Calculated properties

FeK3Si2O7 (P63/mmc)
functional: PBE+U
length of lattice vector a: 5.587 Å
cell parameter along the c axis: 13.64 Å

fluorite-type SrF2
functional: GGA-PBE
cell volume per atom: 17 Å³ per atom
lab value: volume 16.26 Å³/atom (diffraction)

Y2La4O9 (C2/m), -0.75% biaxial strain parallel to (001)
functional: GGA-PBEsol
cell volume per atom: 15 Å³ per atom

Mo3ReS5Se3 (P3m1), -1.2% uniaxial strain along [11-20]
functional: GFN1-xTB (tight binding)
remark: doubtful: it relaxed to a cell whose proportions differ from the given one's by over 8%
calculated E_g: 0.0 eV

CrIr3 (Pm-3m)
functional: r²SCAN
cell volume per atom: 14 Å³ per atom

Ti2ZrHfO8 (C222), +4.5% biaxial strain parallel to (001)
functional: PW91
remark: doubtful
hole effective mass (harmonic mean over directions): 2.100 mₑ

L10 NiFe (P4/mmm)
functional: EAM (force field)
total energy with respect to the CuPt structure type: -167.2 meV/atom

AgTi (P-6m2), external pressure of 7.5 GPa
functional: LDA
cell volume per atom: 15 Å³ per atom
lab value: AgTi (P4/mmm) at ambient pressure: volume 17.17 Å³/atom (diffraction)

In2ZnTe4 (I-4)
functional: GGA-PBEsol
ρ: 5.832 g/cm^3
average distance from each atom to its closest neighbor: 2.696 Å
length of lattice vector a: 6.104 Å
cell parameter along the c axis: 12.31 Å
Zn-site bond length averaged over the 4 nearest neighbours: 2.650 Å
lab value: density 5.82 g/cm³ (thiogallate), a = 6.122, c = 12.24 Å (defect chalcopyrite, 298 K)

MoHf3C4 (Pm-3m)
functional: MACE-MPA-0 (machine-learned potential)
Voigt–Reuss–Hill shear modulus: 208.2 GPa
Hill-averaged Young's modulus: 511.0 GPa
stiffness matrix element C11: 639.0 GPa
stiffness matrix element C12: 148.4 GPa
stiffness matrix element C44: 186.6 GPa
ν_VRH: 0.227

Mo3NbS8 (Imm2), -1% biaxial strain parallel to (001)
functional: GFN1-xTB (tight binding)
electronic DOS in a window of about ±0.4 eV centered on the Fermi energy: 0.327 states/eV per atom

RuNiAl2 (P4/mmm), +1.5% shear strain between [100] and [001]
functional: revPBE
electronic DOS in a window of about ±0.2 eV centered on the Fermi energy: 0.344 states/eV per atom
average Fermi velocity: 5.324 10⁵ m/s

PdCo2Fe3 (P-3m1)
functional: SevenNet-0 (machine-learned potential)
bulk modulus B: 144 GPa

Sc3Ge2N3O4 (I-4m2), lattice parameters set to Sc3Si2N3O4 values
functional: r²SCAN
hole effective mass (harmonic mean over directions): 1.076 mₑ

CuAu-ordered GaP0.5As0.5
functional: GGA-PBEsol
m_e*: 0.07 mₑ

Hf3CN2 (C2/m), C2/m ordering, 44% unlike pairs
functional: GGA-PBE
formation energy per atom: -1.6 eV per atom

Sn3S5Se (P3m1)
functional: optB88-vdW
calculated E_g: 0.7 eV

ordered AlP0.5As0.5 (P-4m2)
functional: RPBE
lowest zone-centre optic mode frequency (negative when imaginary): 124.2 cm⁻¹

AlBiO3 (R-3)
functional: GGA-PBEsol
remark: doubtful
cell parameter along the c axis: 19.50 Å

Al8MoTi3 (Amm2), -1.5% axial strain in the [100] direction
functional: LDA
electronic DOS in a window of about ±0.4 eV centered on the Fermi energy: 0.565 states/eV per atom

TiTaSi2 (Cmmm)
functional: r²SCAN
electronic DOS in a window of about ±0.2 eV centered on the Fermi energy: 0.471 states/eV per atom

W2O3S3 (Cmm2)
functional: PBE+D3(BJ)
cell volume per atom: 22 Å³ per atom

ordered Hf0.25Ti0.75O2 (P3m1)
functional: GGA-PBE
remark: doubtful
cell volume per atom: 26 Å³ per atom

TaNaO3 (R-3)
functional: PBE0@PBE
calculated minimum direct band gap: 7.272 eV
lab value: TaNaO3 (perovskite, Pnma): band gap 4.0 eV (approximate)